Relaxed structures from a DFT study of Ce on Ge's site in GeO2 (P3121)

They can include metastable forms and reference structures, such as a clean host or a free molecule. Learned potentials proposed many of the starting structures, and made any amorphous part.

A periodic cell (CeGe23O48), relaxed in r2SCAN with forces of up to 0.26 eV/Å left:
72
Lattice="-4.9875 -8.6387 0 -9.9751 0 0 0 0 -11.3487" pbc="T T T"
Ge -11.039 -2.083 -11.275
O -6.662 -0.239 -11.072
O -4.383 -4.385 -11.02
O -9.215 -4.723 -10.78
O -1.587 -0.471 -10.799
O -4.127 -6.961 -10.13
O -8.691 -7.341 -9.963
O -6.265 -2.714 -9.959
O -11.364 -3.205 -9.944
Ge -7.624 -8.637 -9.461
Ge -5.309 -4.131 -9.522
Ce -8.052 -0.01 -9.466
Ge -10.293 -4.502 -9.395
O -11.254 -5.915 -8.961
O -6.377 -5.428 -8.971
O -3.697 -1.298 -8.957
O -9.13 -1.679 -8.778
O -6.576 -8.164 -8.124
O -4.229 -3.912 -8.138
O -11.656 -8.396 -7.859
O -9.363 -4.255 -7.898
Ge -6.053 -6.554 -7.642
Ge -3.599 -2.373 -7.567
Ge -10.985 -6.841 -7.455
Ge -8.736 -2.682 -7.403
O -4.352 -6.84 -7.212
O -9.294 -7.005 -7.005
O -7.004 -2.763 -7.05
O -1.946 -2.637 -7.025
O -6.834 -5.98 -6.162
O -4.497 -1.684 -6.217
O -11.836 -6.028 -6.125
O -9.418 -1.89 -5.978
Ge -13.536 -6.246 -5.728
Ge -6.164 -1.952 -5.719
Ge -8.5 -6.221 -5.638
Ge -1.153 -1.985 -5.587
O -4.208 -4.683 -5.24
O -6.79 -0.402 -5.172
O -1.733 -0.376 -5.19
O -9.157 -4.667 -5.129
O -13.837 -7.347 -4.376
O -6.256 -2.969 -4.279
O -8.719 -7.265 -4.229
O -11.33 -3.057 -4.202
Ge -7.723 -8.637 -3.786
Ge -5.213 -4.306 -3.834
Ge -7.802 0.001 -3.785
Ge -10.203 -4.332 -3.736
O -6.335 -5.584 -3.366
O -11.242 -5.671 -3.292
O -3.724 -1.377 -3.347
O -8.844 -1.293 -3.192
O -6.724 -8.259 -2.38
O -11.777 -8.235 -2.399
O -4.165 -3.971 -2.443
O -9.197 -3.955 -2.331
Ge -6.138 -6.653 -1.978
Ge -11.151 -6.686 -1.851
Ge -3.504 -2.418 -1.937
Ge -8.545 -2.394 -1.841
O -4.431 -6.756 -1.58
O -9.485 -6.954 -1.353
O -1.84 -2.662 -1.407
O -6.845 -2.617 -1.445
O -4.302 -1.632 -0.573
O -6.936 -6 -0.543
O -11.993 -5.873 -0.521
O -9.336 -1.801 -0.356
Ge -3.746 -5.958 -0.159
Ge -5.992 -1.797 -0.122
Ge -8.589 -6.263 -0.003

A periodic cell (CeGe23O48, charge +2), relaxed in r2SCAN with forces of up to 0.37 eV/Å left:
72
Lattice="-4.9875 -8.6387 0 -9.9751 0 0 0 0 -11.3487" pbc="T T T"
Ge -11.155 -2.103 -11.341
O -4.394 -4.317 -11.035
Ge -5.996 -1.669 -11.016
O -9.061 -4.623 -10.794
O -1.486 -0.477 -10.665
O -6.702 -0.06 -10.207
O -3.904 -6.76 -10.101
O -8.732 -7.341 -10.016
O -11.345 -3.184 -9.963
O -6.195 -2.755 -9.67
Ge -10.201 -4.431 -9.457
Ge -5.215 -4.211 -9.46
Ce -9.153 -0.008 -9.498
Ge -2.725 -0.002 -9.465
O -11.175 -5.889 -9.259
O -6.355 -5.457 -8.953
O -3.744 -1.298 -8.906
O -8.931 -1.844 -8.766
O -11.693 -8.587 -8.731
O -6.456 -8.168 -8.285
O -4.074 -4.011 -8.125
Ge -10.999 -6.979 -7.914
O -9.381 -4.318 -7.884
Ge -6.162 -6.55 -7.582
Ge -3.557 -2.433 -7.541
Ge -8.672 -2.811 -7.281
O -9.401 -7.187 -7.179
O -4.472 -6.951 -7.199
O -1.882 -2.59 -7.039
O -6.964 -2.917 -6.909
O -11.878 -6.407 -6.487
O -7.046 -6.069 -6.173
O -4.467 -1.773 -6.192
O -9.406 -1.802 -6.029
Ge -13.505 -6.341 -5.808
Ge -8.748 -6.316 -5.743
Ge -6.103 -2.063 -5.615
Ge -1.137 -1.91 -5.583
O -4.114 -4.762 -5.249
O -9.219 -4.673 -5.246
O -6.743 -0.477 -5.202
O -1.834 -0.346 -5.192
O -13.711 -7.346 -4.38
O -8.89 -7.31 -4.293
O -6.179 -3.053 -4.167
O -11.244 -2.939 -4.164
Ge -12.669 -8.633 -3.78
Ge -7.839 -8.631 -3.783
Ge -5.119 -4.411 -3.814
Ge -10.109 -4.224 -3.763
O -6.225 -5.715 -3.401
O -11.154 -5.592 -3.408
O -3.896 -1.321 -3.278
O -8.733 -1.27 -3.172
O -6.822 -8.286 -2.372
O -11.726 -8.158 -2.36
O -4.234 -3.963 -2.33
O -9.103 -3.867 -2.33
Ge -6.11 -6.731 -1.973
Ge -11.082 -6.572 -1.955
Ge -8.515 -2.294 -1.761
Ge -3.748 -2.325 -1.838
O -4.416 -6.871 -1.483
O -9.447 -6.864 -1.378
O -2.047 -2.587 -1.41
O -6.884 -2.229 -1.093
O -11.945 -5.71 -0.665
O -6.866 -6.042 -0.527
O -9.455 -1.698 -0.355
O -4.397 -1.46 -0.396
Ge -3.67 -5.827 -0.263
Ge -8.541 -6.203 -0.028

A periodic cell (CeGe23O48, charge -2), relaxed in r2SCAN with forces of up to 0.20 eV/Å left:
72
Lattice="-4.9875 -8.6387 0 -9.9751 0 0 0 0 -11.3487" pbc="T T T"
Ge -8.59 -6.246 -11.331
Ge -11.108 -2.096 -11.269
O -4.392 -4.314 -11.069
O -6.794 -0.162 -10.981
O -9.238 -4.706 -10.768
O -1.663 -0.475 -10.816
O -4.224 -6.852 -10.137
O -8.679 -7.296 -9.913
O -11.439 -3.231 -9.935
O -6.287 -2.68 -9.923
Ge -5.318 -4.103 -9.555
Ge -7.621 -8.614 -9.429
Ge -10.339 -4.512 -9.386
Ce -13.105 -8.491 -9.268
O -6.406 -5.38 -8.959
O -11.246 -5.967 -8.933
O -9.117 -1.721 -8.855
O -3.716 -1.254 -8.903
O -6.467 -8.158 -8.162
O -4.214 -3.92 -8.169
O -9.412 -4.264 -7.878
O -11.539 -8.429 -7.742
Ge -5.982 -6.525 -7.664
Ge -3.597 -2.388 -7.556
Ge -8.731 -2.683 -7.463
Ge -10.881 -6.859 -7.407
O -4.255 -6.841 -7.244
O -7.001 -2.777 -7.061
O -9.172 -6.996 -6.995
O -1.93 -2.65 -7.038
O -4.481 -1.725 -6.177
O -11.742 -6.006 -6.09
O -6.721 -5.994 -6.132
O -9.401 -1.851 -6.033
Ge -13.459 -6.242 -5.726
Ge -6.174 -1.954 -5.723
Ge -8.395 -6.224 -5.598
Ge -11.101 -1.995 -5.6
O -4.16 -4.681 -5.236
O -1.749 -0.402 -5.177
O -9.096 -4.673 -5.112
O -6.747 -0.403 -5.111
O -13.831 -7.356 -4.391
O -6.302 -3.008 -4.301
O -8.709 -7.28 -4.207
O -11.309 -3.082 -4.223
Ge -5.237 -4.335 -3.86
Ge -7.815 -0.014 -3.757
Ge -2.756 -0.045 -3.761
Ge -10.201 -4.378 -3.748
O -6.364 -5.628 -3.396
O -11.254 -5.715 -3.294
O -3.784 -1.4 -3.328
O -8.878 -1.322 -3.212
O -6.723 -8.301 -2.363
O -4.248 -3.983 -2.424
O -11.805 -8.26 -2.348
O -9.221 -3.993 -2.317
Ge -6.148 -6.677 -1.985
Ge -3.63 -2.417 -1.877
Ge -11.167 -6.7 -1.819
Ge -8.596 -2.411 -1.835
O -4.429 -6.758 -1.603
O -1.954 -2.679 -1.379
O -6.896 -2.576 -1.398
O -9.492 -6.971 -1.322
O -4.42 -1.539 -0.56
O -6.937 -5.986 -0.549
O -12.004 -5.831 -0.515
O -9.422 -1.809 -0.383
Ge -3.773 -5.918 -0.179
Ge -6.113 -1.692 -0.057

A periodic cell (CeGe23O48, charge -1, atomic moments summing to 0.9 μB), relaxed in r2SCAN:
72
Lattice="-4.9875 -8.6387 0 -9.9751 0 0 0 0 -11.3487" pbc="T T T"
Ge -8.609 -6.258 -11.336
Ge -11.086 -2.109 -11.26
O -4.39 -4.302 -11.076
O -6.734 -0.171 -11.061
O -9.248 -4.723 -10.766
O -1.638 -0.491 -10.804
O -4.254 -6.826 -10.101
O -8.666 -7.312 -9.93
O -11.412 -3.234 -9.93
O -6.282 -2.695 -9.945
Ge -5.305 -4.109 -9.559
Ge -7.605 -8.616 -9.435
Ge -10.312 -4.5 -9.364
Ce -13.072 -8.52 -9.337
O -11.245 -5.937 -8.92
O -6.4 -5.363 -8.946
O -9.16 -1.724 -8.855
O -3.693 -1.247 -8.897
O -4.216 -3.9 -8.172
O -6.505 -8.13 -8.141
O -9.382 -4.273 -7.865
O -11.566 -8.422 -7.724
Ge -6.004 -6.508 -7.661
Ge -3.601 -2.376 -7.553
Ge -8.739 -2.665 -7.474
Ge -10.92 -6.86 -7.408
O -4.298 -6.806 -7.221
O -7.012 -2.765 -7.061
O -9.21 -6.972 -6.991
O -1.948 -2.655 -7.018
O -4.492 -1.73 -6.178
O -11.778 -5.993 -6.093
O -6.755 -5.983 -6.142
O -9.402 -1.897 -6.007
Ge -13.481 -6.238 -5.722
Ge -6.181 -1.953 -5.729
Ge -8.422 -6.222 -5.61
Ge -11.101 -2.014 -5.592
O -4.182 -4.688 -5.22
O -1.725 -0.413 -5.172
O -9.112 -4.683 -5.099
O -6.764 -0.417 -5.113
O -13.831 -7.359 -4.397
O -6.289 -3.005 -4.307
O -8.678 -7.28 -4.215
O -11.309 -3.088 -4.208
Ge -5.237 -4.327 -3.844
Ge -7.82 -0.016 -3.769
Ge -2.727 -0.039 -3.767
Ge -10.2 -4.376 -3.734
O -6.353 -5.622 -3.389
O -11.24 -5.713 -3.279
O -3.742 -1.398 -3.331
O -8.873 -1.315 -3.204
O -6.718 -8.286 -2.361
O -11.817 -8.246 -2.375
O -4.23 -3.974 -2.43
O -9.211 -3.985 -2.322
Ge -6.151 -6.665 -1.977
Ge -3.591 -2.421 -1.889
Ge -11.186 -6.707 -1.811
Ge -8.579 -2.41 -1.839
O -4.44 -6.727 -1.597
O -1.927 -2.689 -1.373
O -6.884 -2.599 -1.419
O -9.513 -6.969 -1.323
O -6.965 -5.99 -0.561
O -4.385 -1.578 -0.57
O -12.027 -5.847 -0.515
O -9.408 -1.824 -0.39
Ge -3.789 -5.925 -0.147
Ge -6.081 -1.717 -0.084

A periodic cell (CeGe23O48, charge +1, atomic moments summing to 0.9 μB), relaxed in r2SCAN with forces of up to 0.28 eV/Å left:
72
Lattice="-4.9875 -8.6387 0 -9.9751 0 0 0 0 -11.3487" pbc="T T T"
Ge -10.955 -2.059 -11.261
O -6.502 -0.399 -11.099
O -4.2 -4.666 -10.83
O -9.14 -4.748 -10.745
O -1.512 -0.466 -10.74
O -13.655 -7.429 -10.107
O -6.218 -2.885 -10.071
O -8.697 -7.407 -10.017
O -11.333 -3.218 -9.978
Ge -5.284 -4.297 -9.488
Ce -7.847 -0.622 -9.491
Ge -2.658 -0.054 -9.454
Ge -10.296 -4.54 -9.434
O -11.336 -5.894 -9.005
O -6.325 -5.633 -9.013
O -3.73 -1.381 -9.027
O -9.352 -1.796 -8.7
O -6.745 -8.238 -8.007
O -4.363 -3.921 -8.034
O -11.688 -8.409 -7.929
O -9.423 -4.327 -7.879
Ge -6.153 -6.642 -7.558
Ge -3.689 -2.368 -7.566
Ge -11.114 -6.802 -7.494
Ge -8.931 -2.769 -7.23
O -4.476 -6.895 -7.079
O -7.171 -2.575 -7.113
O -9.444 -7.01 -6.98
O -2.053 -2.597 -6.954
O -4.608 -1.599 -6.274
O -11.943 -6.001 -6.161
O -6.991 -5.874 -6.206
O -9.571 -1.829 -5.902
Ge -3.649 -6.193 -5.678
Ge -8.651 -6.134 -5.676
Ge -6.259 -1.871 -5.744
Ge -1.321 -1.861 -5.525
O -4.259 -4.598 -5.258
O -9.279 -4.532 -5.217
O -6.901 -0.323 -5.21
O -1.812 -0.219 -5.172
O -6.328 -2.92 -4.326
O -13.826 -7.217 -4.246
O -8.783 -7.093 -4.195
O -11.439 -2.941 -4.127
Ge -5.217 -4.194 -3.83
Ge -12.776 -8.537 -3.739
Ge -7.748 -8.43 -3.733
Ge -10.244 -4.195 -3.748
O -11.231 -5.567 -3.282
O -6.247 -5.507 -3.279
O -3.7 -1.22 -3.311
O -8.822 -1.177 -3.097
O -4.1 -3.869 -2.493
O -11.638 -8.192 -2.432
O -6.689 -8.14 -2.361
O -9.159 -3.883 -2.389
Ge -3.318 -2.368 -2.031
Ge -11.01 -6.633 -1.898
Ge -6.008 -6.58 -1.907
Ge -8.479 -2.359 -1.839
O -4.329 -6.837 -1.46
O -6.761 -2.653 -1.541
O -1.663 -2.583 -1.458
O -9.336 -6.895 -1.422
O -4.121 -1.769 -0.553
O -6.828 -5.951 -0.468
O -11.824 -5.943 -0.484
O -9.202 -1.848 -0.264
Ge -5.811 -1.974 -0.219
Ge -8.492 -6.273 -0.001
Ge -13.502 -6.204 -0.019

A periodic cell (CeGe23O48, charge +1, atomic moments summing to 0.8 μB), relaxed in r2SCAN with forces of up to 0.26 eV/Å left:
72
Lattice="-4.9875 -8.6387 0 -9.9751 0 0 0 0 -11.3487" pbc="T T T"
Ge -11.11 -2.096 -11.323
Ge -6.113 -1.755 -11.228
O -4.337 -4.292 -11.064
O -9.096 -4.652 -10.784
O -1.446 -0.461 -10.684
O -6.951 -0.268 -10.689
O -3.986 -6.707 -10.087
O -8.682 -7.331 -9.976
O -11.327 -3.194 -9.958
O -6.203 -2.764 -9.793
Ge -7.64 -8.631 -9.46
Ge -5.206 -4.183 -9.509
Ce -13.891 -8.627 -9.443
Ge -10.195 -4.441 -9.409
O -11.19 -5.86 -9.12
O -6.333 -5.429 -8.952
O -3.686 -1.296 -8.94
O -8.976 -1.918 -8.825
O -11.933 -8.362 -8.23
O -6.427 -8.161 -8.24
O -4.098 -3.977 -8.142
O -9.312 -4.34 -7.861
Ge -11.087 -6.882 -7.694
Ge -6.112 -6.531 -7.593
Ge -3.542 -2.412 -7.57
Ge -8.63 -2.797 -7.325
O -4.428 -6.903 -7.155
O -9.447 -7.158 -7.078
O -1.867 -2.594 -7.067
O -6.919 -2.853 -6.953
O -11.875 -6.11 -6.297
O -7.004 -6.042 -6.181
O -4.426 -1.747 -6.199
O -9.378 -1.834 -6.041
Ge -13.526 -6.276 -5.729
Ge -8.69 -6.311 -5.713
Ge -6.078 -1.997 -5.649
Ge -11.087 -1.94 -5.608
O -9.208 -4.695 -5.202
O -4.216 -4.722 -5.224
O -6.72 -0.416 -5.204
O -1.757 -0.36 -5.188
O -13.736 -7.347 -4.345
O -8.808 -7.31 -4.264
O -11.292 -2.999 -4.216
O -6.22 -2.978 -4.193
Ge -5.199 -4.351 -3.795
Ge -10.193 -4.302 -3.779
Ge -7.697 -0.007 -3.783
Ge -2.778 -0.004 -3.783
O -11.211 -5.677 -3.383
O -6.297 -5.656 -3.36
O -3.821 -1.338 -3.312
O -8.747 -1.311 -3.23
O -6.757 -8.283 -2.37
O -11.718 -8.23 -2.356
O -4.222 -3.951 -2.369
O -9.215 -3.931 -2.346
Ge -6.105 -6.704 -1.957
Ge -11.075 -6.647 -1.919
Ge -3.713 -2.332 -1.858
Ge -8.553 -2.377 -1.84
O -4.399 -6.814 -1.518
O -9.424 -6.896 -1.368
O -2.029 -2.595 -1.38
O -6.903 -2.542 -1.264
O -11.916 -5.784 -0.621
O -6.866 -6.039 -0.506
O -4.478 -1.473 -0.506
O -9.428 -1.739 -0.42
Ge -3.652 -5.836 -0.245
Ge -8.541 -6.22 -0.002

A periodic cell (CeGe23O48), relaxed in r2SCAN with forces of up to 0.27 eV/Å left:
72
Lattice="-4.9875 -8.6387 0 -9.9751 0 0 0 0 -11.3487" pbc="T T T"
Ge -11.01 -2.082 -11.255
O -6.615 -0.248 -11.137
O -4.386 -4.39 -10.979
O -9.216 -4.717 -10.765
O -1.542 -0.465 -10.77
O -4.087 -6.976 -10.074
O -8.706 -7.359 -9.992
O -6.272 -2.698 -9.977
O -11.354 -3.204 -9.934
Ce -8.088 -0.139 -9.596
Ge -5.336 -4.121 -9.499
Ge -2.646 -0.001 -9.467
Ge -10.291 -4.505 -9.374
O -11.287 -5.893 -8.97
O -6.404 -5.427 -8.977
O -3.695 -1.316 -8.977
O -9.182 -1.711 -8.737
O -6.636 -8.151 -8.103
O -4.278 -3.891 -8.102
O -11.768 -8.407 -7.94
O -9.353 -4.28 -7.877
Ge -6.116 -6.539 -7.624
Ge -3.619 -2.355 -7.557
Ge -11.088 -6.871 -7.491
Ge -8.759 -2.698 -7.36
O -4.434 -6.816 -7.158
O -9.401 -7.047 -7.006
O -7.021 -2.761 -7.034
O -1.973 -2.627 -6.997
O -6.943 -5.945 -6.181
O -4.522 -1.635 -6.225
O -11.893 -6.048 -6.14
O -9.438 -1.901 -5.939
Ge -8.606 -6.22 -5.668
Ge -3.612 -6.221 -5.706
Ge -6.181 -1.929 -5.715
Ge -1.178 -1.962 -5.565
O -4.223 -4.64 -5.223
O -6.842 -0.382 -5.2
O -1.736 -0.34 -5.189
O -9.24 -4.661 -5.139
O -13.86 -7.31 -4.335
O -6.259 -2.923 -4.258
O -8.761 -7.245 -4.234
O -11.361 -3.017 -4.166
Ge -12.805 -8.612 -3.788
Ge -7.731 -8.589 -3.79
Ge -5.214 -4.26 -3.809
Ge -10.234 -4.303 -3.718
O -11.281 -5.632 -3.267
O -6.315 -5.555 -3.347
O -3.704 -1.351 -3.346
O -8.849 -1.265 -3.166
O -11.758 -8.223 -2.425
O -6.733 -8.22 -2.381
O -4.146 -3.943 -2.429
O -9.19 -3.934 -2.336
Ge -6.125 -6.626 -1.962
Ge -3.445 -2.4 -1.952
Ge -11.163 -6.674 -1.846
Ge -8.521 -2.383 -1.838
O -4.431 -6.76 -1.524
O -6.82 -2.634 -1.46
O -9.488 -6.924 -1.369
O -1.785 -2.643 -1.407
O -4.245 -1.645 -0.569
O -6.942 -5.977 -0.536
O -11.993 -5.873 -0.503
O -9.294 -1.796 -0.326
Ge -5.94 -1.813 -0.153
Ge -3.738 -5.962 -0.103
Ge -8.595 -6.252 -0.008

A periodic cell (CeGe23O48), relaxed in r2SCAN with forces of up to 0.28 eV/Å left:
72
Lattice="-4.9875 -8.6387 0 -9.9751 0 0 0 0 -11.3487" pbc="T T T"
Ge -11.025 -2.115 -11.263
O -6.713 -0.261 -11.112
O -4.394 -4.368 -11.018
O -9.191 -4.721 -10.753
O -1.502 -0.489 -10.749
O -4.087 -6.907 -10.082
O -8.703 -7.385 -10.001
O -11.367 -3.241 -9.943
O -6.251 -2.694 -9.948
Ce -8.207 -0.122 -9.588
Ge -5.319 -4.13 -9.515
Ge -2.631 -0.014 -9.472
Ge -10.281 -4.519 -9.37
O -11.26 -5.93 -9.002
O -6.405 -5.417 -8.978
O -3.675 -1.33 -8.976
O -9.162 -1.802 -8.769
O -6.591 -8.156 -8.132
O -4.242 -3.922 -8.126
O -11.836 -8.42 -7.959
O -9.365 -4.322 -7.855
Ge -6.114 -6.536 -7.633
Ge -3.601 -2.384 -7.567
Ge -11.104 -6.905 -7.519
Ge -8.742 -2.742 -7.359
O -4.434 -6.823 -7.166
O -9.421 -7.097 -7.014
O -7.009 -2.805 -7.02
O -1.955 -2.647 -7.006
O -11.891 -6.057 -6.169
O -6.96 -5.975 -6.192
O -4.511 -1.675 -6.234
O -9.425 -1.895 -5.966
Ge -8.627 -6.248 -5.687
Ge -3.603 -6.239 -5.714
Ge -6.168 -1.957 -5.713
Ge -1.164 -1.968 -5.58
O -9.225 -4.675 -5.152
O -4.228 -4.667 -5.219
O -6.81 -0.4 -5.201
O -1.742 -0.353 -5.201
O -13.841 -7.337 -4.35
O -6.258 -2.943 -4.252
O -8.77 -7.265 -4.245
O -11.338 -3.015 -4.175
Ge -12.781 -8.631 -3.793
Ge -7.741 -8.61 -3.802
Ge -5.221 -4.286 -3.806
Ge -10.224 -4.311 -3.736
O -3.716 -1.371 -3.36
O -11.268 -5.649 -3.302
O -6.326 -5.578 -3.347
O -8.826 -1.284 -3.174
O -11.742 -8.229 -2.427
O -6.747 -8.244 -2.388
O -4.164 -3.953 -2.422
O -9.195 -3.949 -2.341
Ge -6.132 -6.654 -1.966
Ge -11.154 -6.669 -1.866
Ge -3.494 -2.396 -1.941
Ge -8.52 -2.401 -1.841
O -4.432 -6.777 -1.537
O -9.485 -6.919 -1.368
O -1.834 -2.653 -1.401
O -6.826 -2.65 -1.435
O -4.29 -1.597 -0.58
O -6.93 -6.01 -0.527
O -11.991 -5.847 -0.542
O -9.316 -1.82 -0.343
Ge -3.733 -5.936 -0.142
Ge -5.977 -1.799 -0.123
Ge -8.59 -6.26 -0.003

A periodic cell (CeGe23O48, charge -1, atomic moments summing to 0.9 μB), relaxed in r2SCAN with forces of up to 0.11 eV/Å left:
72
Lattice="-4.9875 -8.6387 0 -9.9751 0 0 0 0 -11.3487" pbc="T T T"
Ge -11.035 -2.129 -11.253
O -4.403 -4.323 -11.066
O -6.667 -0.174 -11.132
O -9.217 -4.729 -10.75
O -1.572 -0.506 -10.789
O -4.223 -6.853 -10.072
O -8.671 -7.349 -9.973
O -11.407 -3.272 -9.953
O -6.259 -2.671 -9.97
Ge -5.319 -4.106 -9.555
Ce -8.118 -0.017 -9.464
Ge -2.616 -0.001 -9.462
Ge -10.302 -4.525 -9.359
O -11.25 -5.955 -8.951
O -6.421 -5.364 -8.964
O -3.681 -1.29 -8.945
O -9.219 -1.808 -8.842
O -4.237 -3.905 -8.162
O -6.554 -8.135 -8.139
O -11.664 -8.464 -7.799
O -9.387 -4.324 -7.843
Ge -6.054 -6.511 -7.666
Ge -3.606 -2.378 -7.564
Ge -11.009 -6.912 -7.45
Ge -8.761 -2.709 -7.445
O -4.368 -6.814 -7.198
O -7.026 -2.786 -7.061
O -9.307 -7.047 -6.988
O -1.959 -2.652 -7.009
O -6.849 -5.971 -6.177
O -4.509 -1.699 -6.212
O -11.829 -6.031 -6.124
O -9.41 -1.907 -5.992
Ge -13.529 -6.236 -5.727
Ge -8.512 -6.227 -5.651
Ge -6.192 -1.942 -5.749
Ge -11.114 -1.992 -5.589
O -4.202 -4.669 -5.239
O -6.791 -0.401 -5.157
O -1.721 -0.38 -5.193
O -9.168 -4.68 -5.117
O -13.846 -7.338 -4.374
O -6.276 -2.966 -4.302
O -8.702 -7.259 -4.223
O -11.318 -3.051 -4.192
Ge -12.801 -8.635 -3.785
Ge -7.71 -8.636 -3.787
Ge -5.222 -4.289 -3.843
Ge -10.209 -4.344 -3.723
O -6.325 -5.587 -3.376
O -3.703 -1.383 -3.352
O -11.26 -5.669 -3.263
O -8.852 -1.295 -3.191
O -4.176 -3.958 -2.452
O -6.712 -8.255 -2.38
O -11.774 -8.234 -2.416
O -9.186 -3.963 -2.33
Ge -6.124 -6.646 -1.978
Ge -3.509 -2.414 -1.925
Ge -11.179 -6.694 -1.817
Ge -8.533 -2.399 -1.841
O -4.421 -6.739 -1.569
O -9.495 -6.936 -1.354
O -1.847 -2.676 -1.396
O -6.833 -2.609 -1.448
O -6.945 -5.987 -0.558
O -4.303 -1.593 -0.587
O -12.016 -5.854 -0.506
O -9.344 -1.824 -0.364
Ge -3.773 -5.937 -0.113
Ge -6.005 -1.725 -0.128
Ge -8.593 -6.258 -0.002

A periodic cell (CeGe53O108), relaxed in r2SCAN with forces of up to 0.12 eV/Å left:
162
Lattice="7.4813 -4.3193 -11.3487 0 8.6387 -11.3487 7.4813 4.3193 11.3487" pbc="T T T"
O 5.853 4.77 -19.463
O 8.042 2.437 -17.35
Ge 6.329 2.369 -16.96
O 5.732 3.964 -16.541
O 8.673 5.647 -15.678
O 6.095 1.314 -15.568
O 3.72 5.683 -15.622
Ge 7.183 0.001 -15.13
Ge 4.747 4.348 -15.122
Ge 9.71 4.326 -15.134
O 6.236 7.29 -14.703
O 8.645 3.026 -14.624
O 11.202 7.278 -14.639
O 5.808 4.687 -13.753
O 8.201 0.398 -13.74
O 10.746 4.676 -13.744
Ge 6.472 6.253 -13.294
Ge 8.821 1.969 -13.222
Ge 11.414 6.222 -13.239
O 3.13 5.987 -12.786
O 8.146 6.032 -12.798
O 5.55 1.722 -12.733
O 8.008 2.742 -11.857
O 5.673 6.955 -11.888
O 10.617 6.921 -11.823
Ge 8.734 -1.627 -11.497
Ge 6.34 2.488 -11.352
Ge 8.928 6.716 -11.365
Ge 3.983 6.776 -11.443
O 8.108 -0.053 -10.993
O 3.303 8.323 -11.028
O 5.662 4.05 -10.91
O 8.303 8.283 -10.867
O 10.758 3.903 -10.834
O 13.337 8.188 -10.799
O 8.365 -2.62 -10.105
O 13.591 5.487 -9.951
O 8.716 5.661 -9.966
O 3.725 5.802 -9.971
O 11.108 1.226 -9.942
O 6.132 1.501 -9.898
Ge 7.17 0.136 -9.491
Ge 9.737 4.322 -9.461
Ge 4.686 4.41 -9.478
Ce 1.908 8.631 -9.465
Ge 7.293 8.639 -9.459
Ge 12.279 8.639 -9.457
O 6.108 -1.167 -8.961
O 8.674 3.015 -8.963
O 3.624 3.097 -8.971
O 6.238 7.318 -8.981
O 11.216 7.341 -8.936
O 0.88 6.935 -8.805
O 8.232 0.397 -8.103
O 5.732 4.707 -8.084
O 10.737 4.697 -8.053
O 8.303 8.995 -8.051
O 3.297 8.953 -7.899
Ge 6.403 -2.272 -7.615
Ge 3.856 2.007 -7.597
Ge 8.863 1.952 -7.566
Ge 6.362 6.266 -7.57
Ge 11.365 6.259 -7.552
Ge 1.252 5.944 -7.412
O 8.098 -2.558 -7.163
O 10.529 1.695 -7.072
O 5.527 1.762 -7.1
O 8.026 6.018 -7.053
O 13.036 6.023 -7.053
O 2.98 5.883 -7.045
O 5.605 -1.661 -6.162
O 3.004 2.637 -6.183
O 8.037 2.642 -6.167
O 13.031 2.595 -6.179
O 5.484 6.944 -6.2
O 10.532 6.952 -6.158
O 10.608 -1.671 -6.13
Ge 3.928 -1.901 -5.675
Ge 8.917 -1.918 -5.712
Ge 1.338 2.353 -5.691
Ge 6.357 2.419 -5.69
Ge 11.363 2.372 -5.67
Ge 3.819 6.676 -5.7
Ge 8.86 6.712 -5.663
O 3.258 -0.355 -5.172
O 8.268 -0.351 -5.234
O 0.717 3.925 -5.174
O 10.743 3.945 -5.182
O 5.719 3.978 -5.187
O 3.215 8.248 -5.191
O 8.228 8.273 -5.155
O 1.161 1.298 -4.289
O 6.187 1.331 -4.307
O 11.175 1.295 -4.282
O 3.674 5.666 -4.255
O 8.691 5.651 -4.263
O 6.235 9.989 -4.213
Ge 2.227 -0.002 -3.779
Ge 7.246 0.009 -3.837
Ge 12.229 -0.027 -3.793
Ge 4.703 4.322 -3.783
Ge 9.734 4.321 -3.783
Ge 7.247 8.633 -3.73
O 3.668 2.984 -3.307
O 8.69 2.991 -3.303
O 13.578 3.007 -3.343
O 6.188 7.311 -3.259
O 11.175 7.346 -3.281
O 8.672 11.635 -3.232
O 3.215 0.397 -2.376
O 8.229 0.368 -2.413
O 13.217 0.355 -2.375
O 5.726 4.663 -2.382
O 10.745 4.695 -2.385
O 8.271 8.992 -2.334
Ge 13.812 1.95 -1.952
Ge 8.861 1.929 -1.904
Ge 3.817 1.969 -1.865
Ge 6.36 6.223 -1.877
Ge 11.365 6.267 -1.895
Ge 8.92 10.557 -1.853
O 0.561 1.879 -1.559
O 5.484 1.699 -1.37
O 10.531 1.687 -1.408
O 3.005 6.002 -1.381
O 8.039 5.999 -1.399
O 5.61 10.302 -1.402
O 8.026 2.621 -0.513
O 13.035 2.613 -0.511
O 2.98 2.756 -0.515
O 5.529 6.878 -0.466
O 10.531 6.943 -0.492
O 8.102 11.195 -0.399
Ge 6.362 2.374 0.001
Ge 11.364 2.379 -0.014
Ge 3.858 6.633 0.031
Ge 8.864 6.689 0.001
Ge 6.406 10.911 0.052
O 5.73 3.932 0.516
O 10.735 3.941 0.486
O 8.231 8.242 0.537
O 6.237 1.32 1.411
O 11.215 1.296 1.369
O 8.674 5.626 1.398
Ge 4.687 4.23 1.912
Ge 9.736 4.317 1.895
Ge 7.172 8.503 1.928
O 6.13 7.142 2.336
O 3.722 2.841 2.405
O 8.713 2.98 2.4
O 5.667 4.588 3.341
O 10.759 4.737 3.266
O 8.113 8.688 3.428
Ge 8.925 1.924 3.799
Ge 6.34 6.151 3.787
Ge 3.975 1.86 3.872
O 5.665 1.68 4.321
O 10.613 1.718 4.258
O 8.008 5.898 4.292
O 8.14 2.606 5.23
Ge 6.465 2.385 5.724
O 5.803 3.951 6.184
